Computed values

PET-MAD-S 1.6 (machine-learned potential) run on CuPt in No. 123, 1:1 superlattice finished: cell volume per atom = 13.5 Å³/atom
vdW-DF-cx run on Cd3SSeTe in Cm finished: cell volume per atom = 29.4 Å³/atom
PBEsol run on La4BiSbO4 in No. 129, 2:2 superlattice finished: cell volume per atom = 22.5 Å³/atom
LDA run on SnGeSe2 in Cm finished: cell volume per atom = 24.1 Å³/atom
PBEsol run on ScY2GaN4 in No. 166 finished: cell volume per atom = 12.3 Å³/atom
PBEsol run on orthorhombic FeS2 finished: cell volume per atom = 13.0 Å³/atom; vs experiment: volume = 13.61 Å³/atom (diffraction)
SevenNet-0 (machine-learned potential) run on MnCoAs4 in P2/m finished: cell volume per atom = 15.7 Å³/atom
PET-OMAD-S (machine-learned potential) run on Pb2Cd2Se2TeS in No. 6, 1:1 superlattice finished: cell volume per atom = 26.0 Å³/atom
LDA run on Ge2N2O in Cmc21 finished: cell volume per atom = 13.6 Å³/atom; vs experiment: volume = 13.68 Å³/atom (diffraction)
Stillinger-Weber (force field) run on HgZnSe2 in P63mc finished: cell volume per atom = 25.3 Å³/atom
MACE-MPA-0 (machine-learned potential) run on Pb2Sn2S2TeSe in Pmm2, 2 + 2 superlattice finished: cell volume per atom = 30.1 Å³/atom
r2SCAN run on Pd2SiGe in No. 14, 2:2 superlattice finished: cell volume per atom = 15.5 Å³/atom